DFT results

Cu2HfSe3 (space group P21/m), sheet, 1 layer / MACE-MPA-0+D3(BJ) (machine-learned potential) / cleavage energy Ecl 0.58 J m-2
Cr4InAlC2 (space group P-6m2) / DFT (PBEsol) / lattice constant a 2.873 Å / lattice constant c 12.83 Å
rhombohedral InScO3 (space group R3), neutral In vacancy (site 2 of 2), 40 atoms per supercell, pure elements as reference / r2SCAN+rVV10 / energy of formation 8.28 eV
tetragonal VLaO4, K atom occupying a La lattice site, substituted fraction x = 1/6 / HSE06 hybrid DFT / calculated largest spacing between adjacent energy levels near the Fermi level 3.274 eV / calculated occupied-unoccupied gap 1.086 eV [measured: undoped VLaO4 (monoclinic monazite, P21/c): band gap 3.5 eV (powder)]
orthorhombic Rb2GeClBr3 (space group Immm), (100) face, 5.2 Å thick film / DFT (PBEsol) / calculated energy band gap 1.99 eV
Sc2AgGa (space group P4/mmm) / DFT (PBEsol) / elastic modulus C13 79.99 GPa / elastic modulus C33 115.9 GPa / elastic modulus C44 63.22 GPa / isotropic Poisson ratio (VRH) 0.308 / polycrystalline P-wave velocity 4.886 km/s / transverse elastic wave velocity in the polycrystal 2.572 km/s
tetragonal Pd6MnMg (space group I4mm) / DFT (PBEsol) / magnetic moment per atom 0.57 μ_B/atom
stannite InMn2CuSe4, Ag atom occupying a Mn lattice site, substituted fraction x = 1/8 / r2SCAN+rVV10 / total spin magnetic moment of the cell 4 μ_B / maximum local spin moment 4.348 μ_B
orthorhombic Rh5Mo3 (space group Amm2), Ta atom occupying a Mo lattice site (site 3 of 3), substituted fraction x = 1/12 / r2SCAN meta-GGA / lattice constant a 4.385 Å / unit-cell parameter b 5.460 Å / lattice constant c 9.563 Å / average distance from the dopant site to its 12 nearest neighbors 2.744 Å / per-atom volume change ΔV/V0 0.476 %
orthorhombic Al12RhRu (space group Amm2), neutral Rh antisite on the Ru site, 56 atoms per supercell, pure elements as reference / BEEF-vdW (remark: doubtful: it includes the strain energy of another functional's geometry) / energy of formation 0.02 eV
monoclinic SnGe3 (space group Cm), Si atom occupying a Ge lattice site (site 4 of 12), substituted fraction x = 1/36 / r2SCAN meta-GGA / lattice constant a 7.236 Å / unit-cell parameter b 4.178 Å / lattice constant c 27.41 Å / average distance from the dopant site to its 4 nearest neighbors 2.465 Å / per-atom volume change ΔV/V0 -0.313 %
NiV2O6 (space group C2/c), (001) surface, 10.6 Å film / r2SCAN meta-GGA / maximum local spin moment 1.648 μ_B
Hf3Zr3NbN8 (space group R-3m), W substituting for Zr, 1 in 6 / DFT (PBEsol) / energy of substitution 3.44 eV
Zr8N3O2 (space group C2/m), (110) surface, 16.5 Å film / DFT (PBEsol) / surface formation energy 2.00 J m-2
tetragonal RhCaSi (space group P4/nmm), Ni atom occupying a Si lattice site, substituted fraction x = 1/8 / r2SCAN meta-GGA / energy of substitution 1.90 eV
monoclinic Nb5Ta6 (space group C2/m), (001) face, 12.4 Å thick film / DFT (PBEsol) / workfunction 3.95 eV